With r²SCAN with spin-orbit coupling, we obtain for KSnSb (P63mc, #186) a single-axis share of the spin texture at the conduction band minimum in r²SCAN of 50 % and a valley splitting energy at the top of the valence band with the r2SCAN meta-GGA of 0.000 meV.
With r²SCAN, we obtain for LaPt2Si (I41/amd) a computed VBM–CBM gap of 0.00 eV.
With r²SCANh, we obtain for NaZnN (Pmn21, #31) a computed minimum direct energy gap of 0.25 eV and a crystal density of 4.05 g/cm³.
With r²SCAN, we obtain for URh3B2 (P6/mmm) a volume of 13.2 A^3/atom.
Calculations on Cs2AlF5 (P4/mmm, #123) with r²SCAN yield a r2SCAN electronic dielectric constant of 1.99.
Calculations on CrTiSbO6 (P42nm) with r²SCAN+U yield a computed VBM–CBM gap of 2.13 eV.
Calculations on Li2Be9H20 (I-4, #82) with r²SCAN yield a total magnetic moment per atom of 0.00 μ_B/atom.
With PBEsol, we obtain for Ti3PbH (Pm-3m, #221) (remark: the magnetic order is undecided) a total magnetic moment per atom of 0.15 μ_B/atom.
Calculations on TlAuS2 (P3121, #152) with r²SCAN+rVV10 yield a volume of 23.1 A^3/atom.
Calculations on K2VAsO5 (Pma2) with r²SCAN yield a total magnetic moment per atom of 0.00 μ_B/atom.
With r²SCAN, we obtain for Lu2ReO5 (I4/m) a crystal density of 10.21 g/cm³, an energy above the convex hull of competing phases of 50 meV/atom and a cohesive energy of 6.80 eV per atom.
With HSE06, we obtain for FeF2 (C2/m, #12) a formation energy per atom of -2.57 eV per atom. In the lab, FeF2 (P42/mnm) shows a formation enthalpy of -715 kJ/mol, or -2.47 eV/atom (powder, 298.15 K, solid-electrolyte EMF at 897-1098 K).
Calculations on Os8In2P (P4/mmm, #123) with r²SCAN yield a shear modulus of elasticity of 73 GPa and a Young's modulus of elasticity of 201 GPa.
With r²SCAN, we obtain for Li2CoH7 (Imm2) a crystal density of 1.90 g/cm³, an energy above the convex hull of competing phases of -15 meV/atom and a cohesive energy of 2.63 eV per atom.
With evGW0 from PBE, we obtain for Sr2NCl (R-3m) an evGW0 direct band gap of 3.50 eV.
With the RPA on formation and cohesion (on PBEsol's orbitals), we obtain for Mg4CoNi3Si4 (Pm, #6) (remark: from ferromagnetic hcp Co) a RPA formation energy of -0.36 eV per atom.
Calculations on NiVO3 (Cc, #9) with r²SCAN+U yield a computed VBM–CBM gap of 0.97 eV.
With PBEsol, we obtain for Ti2AuN MAX phase a formation energy per atom of -1.23 eV per atom.
Calculations on LaCoN (Cmcm) with r²SCAN yield a crystal density of 6.80 g/cm³, an energy above the convex hull of competing phases of 229 meV/atom, a cohesive energy of 5.27 eV per atom and a DOS(EF) of 0.40 per eV per atom.
Calculations on Ba3CdHf4O12 (Amm2, #38) with HSE06 yield a formation energy per atom of -3.19 eV per atom.
Calculations on V4C3H2 (R-3m) with r²SCAN yield a volume of 8.0 A^3/atom.
With r²SCAN, we obtain for LuCu3Mn4O12 (Im-3, #204) a computed VBM–CBM gap of 0.00 eV.
With r²SCAN, we obtain for NaRh6Sn4 (P-6m2, #187) a total magnetic moment per atom of 0.00 μ_B/atom.
With r²SCAN, we obtain for WMn6Ir6 (I4/mmm, #139) a total magnetic moment per atom of 0.00 μ_B/atom.
With HSE06, we obtain for CsNaThF6 (Amm2, #38) a computed VBM–CBM gap of 7.16 eV.
Calculations on NaYCl4 (P2/c, #13) with r²SCANh yield a volume of 27.4 A^3/atom.
With r²SCAN, we obtain for Fe3Pd (P4/mbm) a formation energy per atom of 0.01 eV per atom.
With r²SCAN, we obtain for BaMnCoP2 (P4/mmm, #123) a crystal density of 5.34 g/cm³, an energy above the convex hull of competing phases of 15 meV/atom, a cohesive energy of 4.29 eV per atom and a DOS(EF) of 0.20 per eV per atom.
With PBE, we obtain for Ir9Cu (R-3m, #166) a formation energy per atom of 0.02 eV per atom.
With r²SCAN, we obtain for LaRhB (P213, #198) a discrepancy between the Rh d states below EF and those of Cu of 0.23 eV.
Calculations on EuRu2Si2 (I4/mmm) with r²SCAN yield a formation energy per atom of -0.82 eV per atom.
With r²SCAN, we obtain for HfAl2 (Fd-3m, #227) a volume of 17.1 A^3/atom.